Simulation summary

At the r2SCAN meta-GGA level, Sc12ZrAl3 [P-6m2] (remark: the magnetic order is undecided) shows a largest atomic moment of 0.25 μB, a magnetisation of 0.00 T, a size of the spin polarisation at Fermi level of 0.00 % and a lead of parallel spins over the best other order of -1 meV per magnetic atom.
At the r2SCAN meta-GGA level, triclinic ReCd15Hg16O16Se16 [P1, No. 1] (remark: the magnetic order is undecided) shows a largest atomic moment of 0.95 μB, a magnetisation of 0.02 T, a size of the spin polarisation at Fermi level of 10 % and a lead of parallel spins over the best other order of 0.0 meV per magnetic atom.
At the r²SCAN+rVV10 level, TlV2Te4 [C2/m] (remark: the magnetic order is undecided) shows a largest atomic moment of 1.96 μB, a magnetisation of 0.00 T, a size of the spin polarisation at Fermi level of 0.00 % and a lead of parallel spins over the best other order of -5 meV per magnetic atom.
According to r2SCAN meta-GGA, orthorhombic Zn2CuGd [Cmcm, No. 63] has a largest atomic moment of 7.13 μB, a magnetisation of 1.26 T, a size of the spin polarisation at Fermi level of 17 % and a lead of parallel spins over the best other order of 21 meV per magnetic atom.
According to r2SCAN meta-GGA, Ti5Mn4In [P4/mmm] (remark: the magnetic order is undecided) has a largest atomic moment of 2.43 μB, a magnetisation of 0.17 T and a size of the spin polarisation at Fermi level of 52 %.
At the r2SCAN meta-GGA level, cubic ZnAuTi6 [Pm-3, No. 200] shows a largest atomic moment of 0.38 μB, a magnetisation of 0.00 T, a size of the spin polarisation at Fermi level of 0.00 % and a lead of parallel spins over the best other order of -6 meV per magnetic atom.
According to r2SCAN meta-GGA, triclinic ZrHf14AgO32 [P1, No. 1] (remark: the magnetic order is undecided) has a largest atomic moment of 0.37 μB, a magnetisation of 0.02 T and a lead of parallel spins over the best other order of 0.0 meV per magnetic atom.
According to r²SCAN+U+rVV10, Fe2WO6 [Pbcn] has a largest atomic moment of 3.95 μB, a magnetisation of 0.00 T and a lead of parallel spins over the best other order of -101 meV per magnetic atom.
According to r2SCAN meta-GGA, TiPtAl [P63/mmc] has a largest atomic moment of 0.40 μB, a magnetisation of 0.00 T, a size of the spin polarisation at Fermi level of 0.00 % and a lead of parallel spins over the best other order of -5 meV per magnetic atom.
According to r²SCAN+rVV10, Eu7Er8NbTe16 [R-3m] (remark: 4f moments left out; the magnetic order is undecided) has a largest atomic moment of 6.91 μB, a magnetisation of 0.11 T, a size of the spin polarisation at Fermi level of 2 % and a lead of parallel spins over the best other order of -12 meV per magnetic atom.
According to r²SCANh, V4O7 [P-1] has a largest atomic moment of 1.44 μB, a magnetisation of 0.63 T and a lead of parallel spins over the best other order of 2 meV per magnetic atom.
At the r2SCAN meta-GGA level, RbO3 [P21] shows a largest atomic moment of 0.29 μB, a magnetisation of 0.00 T and a lead of parallel spins over the best other order of -1 meV per magnetic atom.
According to r2SCAN meta-GGA, tetragonal SnMnAg2Te4 [I-42m, No. 121] has a largest atomic moment of 4.38 μB, a magnetisation of 0.00 T and a lead of parallel spins over the best other order of -14 meV per magnetic atom.
At the r²SCAN+rVV10 level, marcasite-type CoTe2 shows a largest atomic moment of 1.15 μB, a magnetisation of 0.18 T, a size of the spin polarisation at Fermi level of 100 % and a lead of parallel spins over the best other order of 86.6 meV per magnetic atom.
At the r2SCAN meta-GGA level, LaCoNi4 [Cmmm] shows a largest atomic moment of 1.93 μB, a magnetisation of 0.44 T, a size of the spin polarisation at Fermi level of 48 % and a lead of parallel spins over the best other order of 51 meV per magnetic atom.
According to r2SCAN meta-GGA, tetragonal FeTi3As2 [P-4m2, No. 115] has a largest atomic moment of 2.34 μB, a magnetisation of 0.00 T, a size of the spin polarisation at Fermi level of 0.00 % and a lead of parallel spins over the best other order of -74 meV per magnetic atom.
According to r2SCAN meta-GGA, Y24Al7RuO48 [Cm] (remark: the magnetic order is undecided) has a largest atomic moment of 2.51 μB, a magnetisation of 0.06 T and a lead of parallel spins over the best other order of 0.0 meV per magnetic atom.
At the r2SCAN meta-GGA level, tetragonal PdBa2O4 [I4/mmm, No. 139] (remark: the magnetic order is undecided) shows a largest atomic moment of 0.09 μB, a magnetisation of 0.02 T, a size of the spin polarisation at Fermi level of 5 % and a lead of parallel spins over the best other order of 0.0 meV per magnetic atom.
According to r2SCAN meta-GGA, cubic PdBe26Se27 [F-43m, No. 216] (remark: the magnetic order is undecided) has a largest atomic moment of 0.73 μB, a magnetisation of 0.02 T and a size of the spin polarisation at Fermi level of 100 %.
According to r2SCAN meta-GGA, Ag7ZnCr8Zr8S32 [Fmm2] (remark: the magnetic order is undecided) has a largest atomic moment of 2.78 μB, a magnetisation of 0.00 T, a size of the spin polarisation at Fermi level of 6 % and a lead of parallel spins over the best other order of -3 meV per magnetic atom.
Experiment gives CrTe2 (P-3m1) a saturation moment per atom of 0.7 μB (magnetisation). According to rev-vdW-DF2, 1T-CrTe2 [P-3m1, No. 164] (remark: the magnetic order is undecided) has a largest atomic moment of 2.66 μB, a magnetisation of 0.37 T, a size of the spin polarisation at Fermi level of 47 % and a lead of parallel spins over the best other order of 4 meV per magnetic atom.
Experimentally, Gd (P63/mmc) has an ordered moment of 6.44 μB (single crystal, for Gd, local 4f moment by spin density integration, below saturation at unstated measurement temperature, excludes conduction electron polarization, polarized neutron diffraction) and a saturation magnetisation of 2.589 T (0 K). According to r2SCAN meta-GGA, Sm-type Gd has a largest atomic moment of 7.71 μB, a magnetisation of 0.00 T, a size of the spin polarisation at Fermi level of 0.00 % and a lead of parallel spins over the best other order of -6 meV per magnetic atom.
According to r²SCANh, triclinic ScPd8Ca7Te8O48 [P1, No. 1] (remark: the magnetic order is undecided) has a largest atomic moment of 0.57 μB and a magnetisation of 0.01 T.
At the r2SCAN meta-GGA level, monoclinic RuNiLaSrO6 [Cm, No. 8] shows a largest atomic moment of 1.59 μB, a magnetisation of 0.00 T and a lead of parallel spins over the best other order of -19 meV per magnetic atom.
At the r²SCAN+rVV10 level, triclinic In32RuAs7P24 [P1, No. 1] (remark: the magnetic order is undecided) shows a largest atomic moment of 0.93 μB, a magnetisation of 0.01 T and a lead of parallel spins over the best other order of 0.0 meV per magnetic atom.
Measurements on FeBO3 (R-3c) find an ordered moment of 4.7 μB (for Fe, 77 K) and a saturation magnetisation of 0.011 T (calcite type, 300 K, weak ferromagnetic moment). According to r²SCAN+U+rVV10, calcite-type FeBO3 has a largest atomic moment of 4.05 μB, a magnetisation of 0.00 T and a lead of parallel spins over the best other order of -114 meV per magnetic atom.
At the r2SCAN meta-GGA level, tetragonal MnSi2 [P4/mmm, No. 123] shows a largest atomic moment of 0.78 μB, a magnetisation of 0.00 T, a size of the spin polarisation at Fermi level of 0.00 % and a lead of parallel spins over the best other order of -13 meV per magnetic atom.
At the r²SCAN+rVV10 level, Pb31FeSe32 [Fmm2] shows a largest atomic moment of 3.42 μB, a magnetisation of 0.00 T and a lead of parallel spins over the best other order of -1 meV per magnetic atom.
According to r²SCAN+U, monoclinic Ni2K2TeO6 [C2/m, No. 12] has a largest atomic moment of 1.70 μB, a magnetisation of 0.00 T and a lead of parallel spins over the best other order of -4 meV per magnetic atom.
According to r2SCAN meta-GGA, hexagonal Y3Ca [P63/mmc, No. 194] has a largest atomic moment of 0.38 μB, a magnetisation of 0.00 T, a size of the spin polarisation at Fermi level of 0.00 % and a lead of parallel spins over the best other order of -8 meV per magnetic atom.
When MnMgO3 (R-3) is measured, the ordered moment is 2.527 μB (for Mn, 3 K, powder neutron diffraction). At the r²SCAN+U+rVV10 level, rhombohedral MnMgO3 [R-3, No. 148] shows a largest atomic moment of 2.62 μB, a magnetisation of 0.73 T and a lead of parallel spins over the best other order of 2 meV per magnetic atom.
In experiments on Rh2MnGe (Fm-3m), the net moment is 1.16 μB/atom. At the r2SCAN meta-GGA level, Heusler Rh2MnGe [Fm-3m] shows a largest atomic moment of 3.87 μB, a magnetisation of 1.06 T, a size of the spin polarisation at Fermi level of 83 % and a lead of parallel spins over the best other order of 144 meV per magnetic atom.